At the GAM level, Fe3GaC2 (P63/mmc) shows an electronic DOS in a window of about ±0.4 eV centered on the Fermi energy of 0.677 states/eV per atom, a spin polarisation near the Fermi level of -44.73 % and a largest local spin magnetic moment μ_spin of 2.105 μ_B.
At the PBEsol level, Mn2Fe3Pt3 (R3m) (at 12 GPa) (remark: doubtful) shows a net magnetization of 0.00 μ_B/atom.
According to r²SCAN+D3(BJ), antimony selenoiodide (Pnma) (+0.75% biaxial strain in the (001) plane) has a strain energy of 0.419 meV/atom and an average in-plane stress (tensile positive) of 0.297 GPa.
At the PET-OMat-S (machine-learned potential) level, La2PdCuGe2 (P-6m2) shows a lowest zone-center optical phonon frequency (negative if imaginary) of -34.37 cm-1.
According to PET-OMat-S (machine-learned potential), Cu2ZrTe3 (Imm2) has a lowest zone-center optical phonon frequency (negative if imaginary) of 21.86 cm-1.
At the r2SCAN level, TmAgSe2 (P-421m) shows a net magnetization of 0.49 μ_B/atom.
At the HSE06 level, Pd2Cu7Sn3 (Imm2) shows a cell volume per atom of 14.8 Å3/atom.
At the PET-OMAD-S (machine-learned potential) level, Rh2Al3 (I4/mmm) shows a cell volume per atom of 13.6 Å3/atom.
At the r2SCAN level, SrCaCuN (Cmcm) shows a cell volume per atom of 21.4 Å3/atom.
According to HSE06+D3(BJ), C4H10N2O4 (P212121) (at 2 GPa) has a computed direct band gap of 6.747 eV. When C4H10N2O4 (P212121) at ambient pressure is measured, the optical gap is 5.1 eV (single crystal, UV-vis absorbance and diffuse reflectance edge).
According to LDA, AlCo3 (Pm-3m) (-1.5% biaxial strain in the (001) plane) has an electronic DOS in a window of about ±0.2 eV centered on the Fermi energy of 1.788 states/eV per atom, a Fermi-surface average of v_F of 1.574 10⁵ m/s, a spin polarisation near the Fermi level of -53.98 %, a largest local spin magnetic moment μ_spin of 1.185 μ_B, a magnetocrystalline anisotropy per atom (positive favours an easy axis over an easy plane) of -0.041 meV/atom and a K_MCA (> 0 for an easy axis) of -0.609 MJ/m³.
According to HSE06, Ga3BPAs2Sb (P1) has a computed band gap of 1.11 eV.
According to r2SCAN, Co3Pt4Cu5 (P3m1) has a net magnetization of 0.51 μ_B/atom.
According to r2SCAN, Mo3Ru4Ti (I4/mmm) has a computed band gap of 0.00 eV.
According to MACE-MPA-0 (machine-learned potential), V6GaPt (Pm-3) has a lowest zone-center optical phonon frequency (negative if imaginary) of 86.53 cm-1.
At the r2SCAN level, MgRuAl (Amm2) (on the lattice of MgRuGa) shows a computed band gap of 0.00 eV.
According to MS0, La2AsTe (P63/mmc) has an enthalpy of formation of -1.72 eV/atom.
At the rVV10 level, ZrVS3Se (Pm) (+1.5% uniaxial strain along [010]) shows a cell volume per atom of 21.4 Å3/atom.
At the HSE06 level, scheelite strontium tungstate (-3.6% biaxial strain in the (110) plane) shows a computed direct band gap of 5.926 eV, a strain energy of 16.18 meV/atom and an average in-plane stress (tensile positive) of -4.514 GPa.
According to HSE06, vanadium dioxide (P21/c) has a largest local spin magnetic moment μ_spin of 1.046 μ_B.
At the HSE06 level, cobalt monogermanide (P63/mmc) (started as wurtzite) (remark: doubtful: it includes the strain energy of another functional's geometry) shows an E − E(C2/m) of 568.8 meV/atom.
According to PBEsol, LaIr2GaSi (I4mm) has a lowest zone-center optical phonon frequency (negative if imaginary) of 114.0 cm-1.
According to LDA, UAg2Ge2 (I4/mmm) (remark: doubtful: it includes the strain energy of another functional's geometry) has an enthalpy of formation of 0.04 eV/atom.
According to TM, Co7Al (Fm-3m) has a net magnetization of 1.31 μ_B/atom.
According to MS-PBEl, PdAlSn (R3m) (remark: doubtful: it includes the strain energy of another functional's geometry) has an enthalpy of formation of -0.34 eV/atom.
At the r2SCAN level, MgSi2 (P42/mnm) shows an electronic DOS in a window of about ±0.2 eV centered on the Fermi energy of 0.321 states/eV per atom.
At the BEEF-vdW level, InGaAsSb (P4/mmm) (at 0.5 GPa) shows a cell volume per atom of 24.9 Å3/atom.
At the PBEsol level, Ba6MgPbO2 (Fm-3m) shows an electronic DOS in a window of about ±0.2 eV centered on the Fermi energy of 0.973 states/eV per atom.
At the r2SCAN level, fergusonite yttrium niobate (C2/c) shows a computed direct band gap of 4.287 eV. When it is measured, the band gap is 4.1 eV.
At the WC level, NiAu2 (Cmmm) (Amm2 order) (remark: doubtful) shows an electronic DOS in a window of about ±0.4 eV centered on the Fermi energy of 1.298 states/eV per atom.
According to BEEF-vdW, AlRuO3 (Pm-3m) (remark: without LO-TO splitting) has an ω_max(Γ) of 543 cm-1.
At the HSEsol level, Ti6PdSe2 (P-62m) (on the lattice of Zr6PdSe2) shows a computed band gap of 0.00 eV.